Calculated properties

compound & symmetry & case & method & remark & result & experiment \\
\hline
tetragonal Mg$_{3}$BN$_{3}$ (magnesium boronitride) & P4/mmm & (001)-plane biaxial strain: +2%, cell clamped out of plane & HSE06 & - & E$_{onset}$ (α = 10 μm⁻¹) 4.651 eV; reflectance (589 nm) 12.33 %; refractive index at 589 nm 2.082; extinction coefficient κ (λ = 589 nm) 0.033; refractive index at 193 nm 2.370; extinction coefficient κ (λ = 193 nm) 0.504 & - \\
tetragonal Sc$_{3}$HfZn$_{4}$ & P4/mmm & - & MACE-MPA-0 (machine-learned potential) & - & lowest optical phonon frequency at Γ (imaginary shown as negative) 68.79 cm⁻¹ & - \\
beta′-molybdic oxide & - & under 3 GPa & r2SCAN & - & calculated energy gap 2.17 eV & MoO3 (orthorhombic layer structure, Pbnm, Pnma) at ambient pressure: band gap = 3.05 eV (298 K) \\
tetragonal Ag$_{2}$TlFeS$_{4}$ & I$\bar{4}$ & - & PET-OMat-S (machine-learned potential) & - & ΔH$_{f}$ -0.17 eV atom⁻¹ & - \\
hexagonal Hf$_{6}$PtAl$_{2}$ & P$\bar{6}$2m & -0.8% axial strain in the [1$\bar{1}$00] direction & PBEsol & - & cell volume per atom 19.6 Å^3/atom & - \\
ScIn3S6 & R-3 & -1% biaxial strain in the (10-10) plane & PBEsol & - & cell volume per atom 21.4 Å^3/atom & - \\
FeAu & R-3m & - & PBEsol & - & ΔH$_{f}$ 0.26 eV atom⁻¹ & - \\
C12H24MnN6O2S4 & P21/c & - & r2SCAN+rVV10 & - & maximum spin magnetic moment on a single atom 4.338 μ_B & - \\
monoclinic B$_{3}$AlN$_{3}$Sb & Pm & - & optB88-vdW & - & D(E) averaged from about 0.2 eV below to about 0.2 eV above E$_{F}$ 0.142 states/eV per atom & - \\
Rh2CoAl4 & P4/mmm & - & r2SCAN-L & - & D(E) averaged from about 0.2 eV below to about 0.2 eV above E$_{F}$ 0.471 states/eV per atom & - \\
hexagonal RbY$_{2}$TlSe$_{4}$ & P$\bar{6}$m2 & biaxially strained by +1% in the (11$\bar{2}$0) plane & PBEsol & doubtful & conduction-band effective mass 0.66 mₑ & - \\
tetragonal Pt$_{5}$Ni$_{4}$Co & P4/mmm & - & MGGAC & - & calculated energy gap 0.00 eV & - \\
hexagonal Sn$_{6}$Se$_{5}$S & P$\bar{6}$2m & - & MACE-MPA-0 (machine-learned potential) & - & ΔH$_{f}$ -0.39 eV atom⁻¹ & - \\
orthorhombic ZnGaF$_{5}$ & Immm & -3% axial strain in the [100] direction & PBEsol & - & cell volume per atom 12.6 Å^3/atom & - \\
tetragonal ordered LaBiO$_{2}$I$_{1.5}$Br$_{0.5}$ & I4mm & - & GW (G0W0@HSE06) & - & calculated minimum direct band gap 3.681 eV & - \\
rhombohedral Mg$_{2}$YAsO$_{6}$ & R3 & 46% unlike-species pairs, R3 ordering & HSE06+BSE & - & ground-state direct-exciton binding energy 0.663 eV; energy of the first bright exciton 5.326 eV; index of refraction at 589 nm (excitons included) 1.951 & - \\
hexagonal MoSeTe & P6$_{3}$mc & - & PET-OMat-S (machine-learned potential) & doubtful: it includes the strain energy of another functional's geometry & ΔH$_{f}$ -0.45 eV atom⁻¹ & - \\
monoclinic Fe$_{10}$CoPd & C2/m & -2% axial strain in the [010] direction & r2SCAN & - & net magnetization 2.49 μB/atom & - \\
O3-NaScO$_{2}$ & R$\bar{3}$m & - & HSE06 & - & cell volume per atom 11.8 Å^3/atom & volume = 11.77 Å³/atom (diffraction) \\
orthorhombic VSn$_{2}$ & Fddd & - & LDA & - & D(E) averaged from about 0.4 eV below to about 0.4 eV above E$_{F}$ 0.716 states/eV per atom & - \\
orthorhombic SnSTe & I2$_{1}$2$_{1}$2$_{1}$ & - & LDA & doubtful: it relaxed to a cell whose proportions differ from the given one's by over 8% & cell volume per atom 31.0 Å^3/atom & - \\
trigonal In$_{3}$Al$_{3}$P$_{2}$As$_{4}$ & P3m1 & biaxially strained by +1.5% in the (0001) plane & PBEsol & - & conduction-band effective mass 0.05 mₑ & - \\
dhcp Co & P63/mmc & - & MEAM (force field) & - & cell volume per atom 11.1 Å^3/atom & Co (Fm-3m): volume = 11.13 Å³/atom (diffraction) \\
RuCo4Ni5 & P3m1 & - & HISS & - & D(E) averaged from about 0.2 eV below to about 0.2 eV above E$_{F}$ 0.287 states/eV per atom; spin polarization P close to the Fermi level -25.58 %; maximum spin magnetic moment on a single atom 2.098 μ_B & - \\
monoclinic ordered Ba$_{0.5}$Sr$_{0.5}$PbTe$_{2}$ & P2/m & - & SOGGA & - & ΔH$_{f}$ -0.99 eV atom⁻¹ & - \\
MgCu4P2 & R-3m & -2% uniaxial strain along [11-20] & r2SCAN & - & cell volume per atom 13.6 Å^3/atom & - \\
monoclinic C$_{10}$H$_{4}$Cl$_{4}$N$_{2}$O$_{2}$ & C2/c & - & rVV10 & - & calculated energy gap 2.54 eV & - \\
VCo3Ni2 & C2/m & - & r2SCAN & doubtful: it includes the strain energy of another functional's geometry & ΔH$_{f}$ -0.03 eV atom⁻¹ & - \\
trigonal Eu$_{2}$CuH$_{6}$ & P$\bar{3}$m1 & - & HSE06 & doubtful: it includes the strain energy of another functional's geometry & ΔH$_{f}$ -0.31 eV atom⁻¹ & - \\
monoclinic C$_{13}$H$_{10}$N$_{4}$O$_{5}$ & C2 & under 0.5 GPa & HISS & doubtful: the k-points may have missed a band edge, or a crossing of bands & conduction-band effective mass 3.50 mₑ & - \\
hexagonal YCsO$_{2}$ & P6$_{3}$/mmc & - & r2SCAN & - & median energy of optical transitions 9.437 eV & - \\
rhombohedral In$_{4}$Al$_{3}$NAs$_{6}$ & R3m & biaxially strained by +4.5% in the (0001) plane & PET-OMAD-S+D3(BJ) (machine-learned potential) & - & strain-induced change in total energy 36.28 meV per atom; average in-plane stress (σ$_{xx}$ + σ$_{yy}$)/2 (tensile > 0) 5.281 GPa & - \\